Computed values

According to r2SCAN+rVV10, AgSbSe (space group C2/m) has a ΔHf of -0.07 eV per atom.

According to HSE06, Au3AsS4 (space group Pmn21) has a ΔHf of 0.05 eV per atom.

At the r2SCAN level, BaEuO2 (space group R-3m) shows a ΔHf of -2.87 eV per atom.

At the r2SCAN+rVV10 level, Nb₂Cr₂C₃ (niobium chromium carbide) (space group R3̄m) shows a ΔHf of -0.35 eV per atom.

According to r2SCAN+U, Zn2Mn3O8 (space group P4332) has a ΔHf of -1.82 eV per atom.

At the r2SCAN level, Pt₂Cu₇ intermetallic (space group Fmmm) shows a ΔHf of -0.05 eV per atom.

At the r2SCAN level, ScMg₂Ni intermetallic (space group Cmcm) shows a ΔHf of -0.17 eV per atom.

According to r2SCAN+rVV10, KGaTe (potassium gallium telluride) (space group Cmcm) has a ΔHf of -0.75 eV per atom.

According to r2SCAN+rVV10, Ba₃SrRu₂O₉ (barium strontium ruthenium oxide) (space group C2/c) has a ΔHf of -2.38 eV per atom.

At the r2SCAN level, Mn₄Al₃B₂ (manganese aluminum boride) (space group Cmmm) shows a ΔHf of -0.33 eV per atom.

At the r2SCAN+rVV10 level, pyrochlore Lu2Hf2O7 (space group Fd-3m) shows a ΔHf of -3.82 eV per atom.

According to PBEsol, Zn₈Ga₁₅WO₃₂ (zinc gallium tungsten oxide) (space group R3̄m) has a ΔHf of -1.80 eV per atom.

At the r2SCAN level, ScPt12 (space group R-3) (no spin) shows a ΔHf of -0.34 eV per atom.

At the HSE06 level, CsAs3O8 (space group C2/c) shows a ΔHf of -1.36 eV per atom.

According to r2SCAN, Sr₃Rh₂Sn₇ intermetallic (space group Cmmm) has a ΔHf of -0.59 eV per atom.

According to r2SCAN+rVV10, LiPdAg₃ intermetallic (space group C2/c) has a ΔHf of -0.14 eV per atom.

According to r2SCAN, Heusler Co₂TiSi has a ΔHf of -0.69 eV per atom. When it is measured, the formation enthalpy is -245.6 kJ/mol, or -0.6364 eV/atom (powder, 298 K, high-temperature direct synthesis calorimetry).

According to r2SCAN+rVV10, CuAlP₂S₆ (space group P2₁) has a ΔHf of -0.55 eV per atom.

According to r2SCAN, CdZn₄Se₄S (space group Imm2) has a ΔHf of -0.85 eV per atom.

At the PBEsol level, Fe₇Ge₃ (iron germanide) (space group R3̄m) shows a ΔHf of -0.12 eV per atom.

At the HSE06 level, Na₂HfTeO₆ (space group R3̄) shows a ΔHf of -2.11 eV per atom.

According to HSE06, BaC₂O₄·H₂O (space group C2/m) has a ΔHf of -1.64 eV per atom.

At the r2SCAN level, AgAl₅S₈ (silver aluminum sulfide) (space group F4̄3m) shows a ΔHf of -1.12 eV per atom.

At the r2SCAN+rVV10 level, TlAs (thallium arsenide) (space group C2/m) shows a ΔHf of 0.00 eV per atom.

At the r2SCAN level, AlN (space group Fm-3m) (no spin) shows a ΔHf of -1.46 eV per atom. Measurements on AlN (wurtzite, P63mc) find a formation enthalpy of -318.4 kJ/mol, or -1.65 eV/atom (300 K).

At the r2SCAN level, YAl3N4 (space group Cm) shows a ΔHf of -1.44 eV per atom.

According to r2SCAN, gadolinium disilicate (space group Pnma) has a ΔHf of -3.44 eV per atom.

According to r2SCAN, Zr₁₈Se₃₅ (zirconium selenide) (space group P3m1) (treated as non-magnetic) has a ΔHf of -1.54 eV per atom.

According to r2SCAN, Lu₃₁ScO₃₂(O₂)₁₆ (space group Cm) has a ΔHf of -3.19 eV per atom.

At the r2SCAN+rVV10 level, CsKSnBi intermetallic (space group Pbcm) shows a ΔHf of -0.46 eV per atom.

According to r2SCAN, Nb₅Ga₃ intermetallic (space group I4/mcm) has a ΔHf of -0.41 eV per atom. In the lab, it shows a formation enthalpy of -212 kJ/mol, or -0.2747 eV/atom (powder, high-temperature direct synthesis calorimetry).

According to r2SCAN, EuInN (space group P4/nmm) has a ΔHf of -0.78 eV per atom.